Calculated properties

Calculations on cubic K2PbCuCl6 [Fm-3m, #225] with SevenNet-0 (machine-learned potential) yield an atomic volume of 29.2 A^3/atom.
With WC, we obtain for a sheet of WReSSe3 (-1.5% equibiaxial in-plane strain) a density of states within about 0.2 eV of the Fermi energy of 0.371 states/eV per atom, an elastic strain energy of 4.985 meV/atom and an avg. in-plane σ2D (tension > 0) of -1.969 N/m.
With DFT (PBE), we obtain for La3ScO6 [Cm] (on the lattice of La3YO6) (remark: doubtful) a hole effective mass mh* harmonically averaged over directions of 3.193 mₑ.
Calculations on a sheet of ordered InTe0.25Se0.5S0.25 with WC yield a hole effective mass mh* harmonically averaged over directions of 0.253 mₑ.
Calculations on cubic technetium mononitride (TcN) [Pm-3m, #221] (at 1.5 gigapascals) with DFT (PBE) yield a lattice parameter a of 4.025 angstrom, a density ρ of 8.548 g/cc, an average nearest-neighbor distance of 2.013 angstrom, a minimum first-shell distance around Tc of 2.013 angstrom, a longest Tc bond length in the first coordination shell of 2.013 angstrom and a change in cell volume of -0.453 %.
Calculations on BaPbTi2O6 [I4mm] (+1.6% biaxial strain in the (001) plane) with PET-OMat-S+D3(BJ) (machine-learned potential) yield an atomic volume of 13.0 A^3/atom.
With DFT-LDA, we obtain for a sheet of MoW2Te6 an ionization potential of 4.98 eV.
Calculations on monoclinic bismuth(III) chloride (BiCl3) [C2/m, #12] (lattice parameters set to BiBr3 values) with r2SCAN meta-GGA yield a theoretical band gap of 3.53 eV.
Calculations on cubic LiAg2Sn [Pm-3m, #221] with DFT (PBEsol) yield a ΔEf of -0.19 eV/atom.
Calculations on rhombohedral CaB2PtO6 [R-3, #148] (biaxial ε∥ = +1%, (10-10) plane) with PW91 (remark: doubtful) yield a hole effective mass mh* harmonically averaged over directions of 2.334 mₑ.
With PBE0@PBE, we obtain for high tridymite (silicon(IV) oxide) (+2.4% strain along the [11-20] axis, no transverse cell relaxation) a theoretical minimum direct band gap of 7.882 eV. Measurements on unstrained SiO2 (P42/mnm) find an optical gap of 8.75 eV (single crystal, 290 K, optical absorption threshold).
Calculations on rhombohedral HfTa2MoC4 [R3m, #160] (+1.5% uniaxial strain parallel to [1-100]) with DFT (PBEsol) yield a theoretical band gap of 0.00 eV.
Calculations on orthorhombic ordered Hf0.25Zr0.25Ti0.5O2 [C222, #21] (-3% uniaxial strain parallel to [010]) with PET-MAD-S 1.6 (machine-learned potential) yield an atomic volume of 12.6 A^3/atom.
Calculations on a sheet of AuAlSe2 (+1.5% equibiaxial in-plane strain) with RPBE (remark: doubtful) yield an ionization potential of 5.27 eV.
Calculations on monoclinic ordered Si1.5Ge1.5N4 [Cc, #9] with SevenNet-l3i5 (machine-learned potential) yield an atomic volume of 11.6 A^3/atom.
Calculations on KSrNbTaO6 [F-43m] with DFT (PBEsol) yield a ΔEf of -2.87 eV/atom.
Calculations on eta-AuSn4 [Ccce, #68] with WC yield a density of states within about 0.2 eV of the Fermi energy of 0.450 states/eV per atom.
Calculations on tetragonal magnesium titanium trioxide (MgTiO3) [I4/mcm, #140] (at 4 gigapascals) with DFT (PBE) yield an atomic volume of 10.4 A^3/atom. As measured, MgTiO3 (R-3) at ambient pressure has a volume of 10.26 Å³/atom (diffraction).
Calculations on tetragonal Au2ZnSiS4 [I-42m, #121] with r2SCAN meta-GGA yield a ΔEf of -0.41 eV/atom.
Calculations on monoclinic copper indium selenide (CuInSe2) [C2/m, #12] with PET-MAD-S 1.6 (machine-learned potential) (remark: doubtful) yield a lowest zone-center optical phonon frequency (negative if imaginary) of 49.31 cm-1.
With DFT (PBEsol), we obtain for tetragonal LaBiAl2O6 [P4/mmm, #123] a ΔEf of -2.80 eV/atom.
With HSE06@PBE, we obtain for trigonal Cs2NaCl3 [P-3m1, #164] a theoretical minimum direct band gap of 6.051 eV.
Calculations on trigonal ordered Cd0.5Zn0.5Se [P3m1, #156] with PBE+D3(BJ) yield a VRH shear modulus G of 17.02 GPa, an isotropic Young's modulus in the Voigt–Reuss–Hill (VRH) scheme of 46.51 GPa, an elastic stiffness constant C11 of 77.89 GPa, an elastic stiffness constant C12 of 47.30 GPa and an elastic stiffness constant C13 of 42.68 GPa.
Calculations on K2MnF6 [Fm-3m] (on the lattice of Rb2MnF6) with r2SCAN meta-GGA (remark: doubtful) yield a hole effective mass mh* harmonically averaged over directions of 8.350 mₑ.